{"compound": "GeS", "system": "sheet, +1.2% uniaxial strain in its plane, at right angles to a shortest lattice vector", "method": "DFT (PBEsol)", "E_strain [meV per atom]": 0.170, "uniaxial membrane stress (negative in compression) [N/m]": 0.134}
{"compound": "GeTi3O8", "space_group": "P312, #149", "system": "uniaxial strain ∥ [0001]: -3%", "method": "hybrid DFT (HSE06)", "calculated bandgap energy [eV]": 5.24}
{"compound": "TiNbCu4", "space_group": "Amm2, #38", "system": "biaxially strained by +1% in the (001) plane", "method": "PET-OMat-S (machine-learned potential)", "mean atomic volume [Å3/atom]": 13.9}
{"compound": "ordered Mg0.5Zn0.5GeO3", "space_group": "R3, #146", "method": "DFT (PBEsol)", "mean atomic volume [Å3/atom]": 9.6}
{"compound": "HgZn7SeTe7", "space_group": "Pm", "system": "-2% uniaxial strain along [001]", "method": "rSCAN", "calculated direct band gap [eV]": 1.050}
{"compound": "ordered Sc0.5Al0.5N", "space_group": "R-3m, #166", "method": "DFT (PBE)", "G_H [GPa]": 147.8, "aggregate Young's modulus Y (VRH) [GPa]": 362.1, "elastic stiffness coefficient c11 [GPa]": 450.4, "elastic stiffness coefficient c12 [GPa]": 121.7, "elastic stiffness coefficient c13 [GPa]": 84.30}
{"compound": "Ta", "space_group": "Im-3m, #229", "method": "DFT (PBE)", "density of states within about 0.2 eV of the Fermi energy [states/eV per atom]": 1.293, "mean Fermi velocity ⟨v_F⟩ [10⁵ m/s]": 6.154}
{"compound": "Rb2PbO3", "space_group": "Cmcm, #63", "method": "DFT (r2SCAN)", "conduction-band effective mass [m_0]": 0.47}
{"compound": "beta-Si3N4", "system": "P63/m starting geometry", "method": "DFT (PBEsol)", "mean atomic volume [Å3/atom]": 10.5, "expt.": "volume = 10.39 Å³/atom (200 K, diffraction)"}
{"compound": "Ge2Sb2STe4", "space_group": "Cm, #8", "method": "WC", "remark": "doubtful: it includes the strain energy of another functional's geometry", "formation energy per atom [eV atom⁻¹]": -0.06}
{"compound": "ordered Sn0.25Ge0.75S", "space_group": "C2/m, #12", "method": "PBE0", "calculated direct band gap [eV]": 0.189, "expt.": "Sn0.25Ge0.75S (Pnma): smallest direct gap = 1.43 eV (nanostructure, diffuse reflectance)"}
{"compound": "AuGaSe2", "space_group": "P-3m1, #164", "method": "DFT (r2SCAN)", "ρ [g cm⁻³]": 8.630, "mean nearest-neighbor separation [Å]": 2.704, "unit cell dimension a [Å]": 3.757, "c-axis length [Å]": 6.684, "average Se-site bond length (6 nearest neighbors) [Å]": 2.740}
{"compound": "LuGaO3", "space_group": "P63/mmc, #194", "method": "DFT (PBE)", "calculated bandgap energy [eV]": 2.22}
{"compound": "cubic KCdF3", "space_group": "Pm-3m, #221", "method": "DFT (PBEsol)", "ρ [g cm⁻³]": 4.106, "mean nearest-neighbor separation [Å]": 2.374, "unit cell dimension a [Å]": 4.385, "average Cd-site bond length (6 nearest neighbors) [Å]": 2.192}
{"compound": "B1 AlN", "method": "DFT (PBE)", "G_H [GPa]": 215.2, "aggregate Young's modulus Y (VRH) [GPa]": 502.4, "elastic stiffness coefficient c11 [GPa]": 422.5, "elastic stiffness coefficient c12 [GPa]": 166.6, "elastic stiffness coefficient c44 [GPa]": 304.7, "expt.": "AlN (P63mc): shear modulus = 130 GPa, Young's modulus = 320 GPa (ceramic)"}
{"compound": "CaMoO3", "space_group": "Cmcm, #63", "system": "-4.5% biaxial strain parallel to (001), zero out-of-plane strain", "method": "DFT (PBEsol)", "density of states within about 0.2 eV of the Fermi energy [states/eV per atom]": 0.379, "mean in-plane normal stress in the tension-positive convention [GPa]": -22.61}
{"compound": "B1 KF", "method": "MACE-MPA-0 (machine-learned potential)", "mean atomic volume [Å3/atom]": 19.9, "expt.": "volume = 19.11 Å³/atom (diffraction)"}
{"compound": "ordered Hf0.5Zr0.5O2", "space_group": "P21, #4", "system": "biaxially strained by +2.4% in the (010) plane", "method": "DFT (PBEsol)", "mean atomic volume [Å3/atom]": 11.8}
{"compound": "ordered W0.6Mo0.4N", "space_group": "Cm, #8", "system": "biaxially strained by -0.5% in the (100) plane", "method": "PET-OMat-S (machine-learned potential)", "mean atomic volume [Å3/atom]": 10.2}
{"compound": "In3GaAl2N6", "space_group": "P3m1", "system": "+1.6% uniaxial strain along [11-20]", "method": "DFT (PBE)", "average transverse strain [%]": -0.430}
{"compound": "NbWS4", "space_group": "Cm, #8", "method": "DFT (PBE)", "calculated bandgap energy [eV]": 0.00}
{"compound": "SnHfO3", "space_group": "Pm-3m", "system": "at 12 GPa", "method": "DFT (PBEsol)", "lowest optical-branch frequency at the BZ center (negative for an imaginary mode) [cm-1]": -189.2, "⟨ε_∞⟩": 7.595, "directionally averaged long-wavelength refractive index": 2.756, "birefringence (n_e − n_o)": 0.000}
{"compound": "Mn2CoPd", "space_group": "P4/mmm", "method": "DFT (PBEsol)", "mean atomic volume [Å3/atom]": 12.8}
{"compound": "ordered PbZr0.5Ti0.5O3", "space_group": "R3m, #160", "method": "DFT (PBEsol)", "mean atomic volume [Å3/atom]": 13.3}
{"compound": "ordered HfSn0.5Si0.5O4", "space_group": "Cmm2, #35", "method": "DFT (PBE)", "formation energy per atom [eV atom⁻¹]": -2.74}
{"compound": "β-SiC", "system": "uniaxial strain ∥ [001]: -1.2%", "method": "RPBE", "mean atomic volume [Å3/atom]": 10.6, "expt.": "unstrained SiC (F-43m): volume = 10.35 Å³/atom (diffraction)"}
{"compound": "S", "space_group": "P3221, #154", "method": "DFT (PBE)", "calculated bandgap energy [eV]": 1.65, "expt.": "S (Fddd): band gap = 2.65 eV (direct)"}
{"compound": "anatase (TiO2)", "system": "biaxially strained by +1.5% in the (001) plane", "method": "r²SCAN0", "calculated direct band gap [eV]": 4.968, "expt.": "unstrained TiO2 (anatase, I41/amd): smallest direct gap = 3.98 eV (experiment quoted from earlier work)"}
{"compound": "Ir2Pt3PdSi3", "space_group": "Amm2", "method": "DFT (r2SCAN)", "density of states within about 0.2 eV of the Fermi energy [states/eV per atom]": 0.393}
{"compound": "gamma′-TaCo3", "system": "biaxially strained by +0.75% in the (110) plane", "method": "DFT (PBEsol)", "ρ [g cm⁻³]": 12.63, "mean nearest-neighbor separation [Å]": 2.532, "distance from tantalum to the closest atom in its first coordination shell [Å]": 2.532, "largest Ta–ligand distance in the first coordination shell [Å]": 2.562, "out-of-plane strain ε_⊥ for the (110) orientation [%]": -0.461, "expt.": "unstrained TaCo3 (α, Cu3Au type, Pm-3m): density = 12.25 g/cm³ (X-ray density, metastable phase, X-ray diffraction)"}
{"compound": "Al4NPSb2", "space_group": "R3m, #160", "method": "PET-MAD-S 1.6 (machine-learned potential)", "mean atomic volume [Å3/atom]": 21.8}
{"compound": "HoRu2Sn2", "space_group": "I4/mmm, #139", "method": "PET-OMat-S (machine-learned potential)", "elastic stiffness coefficient c44 [GPa]": 15.90}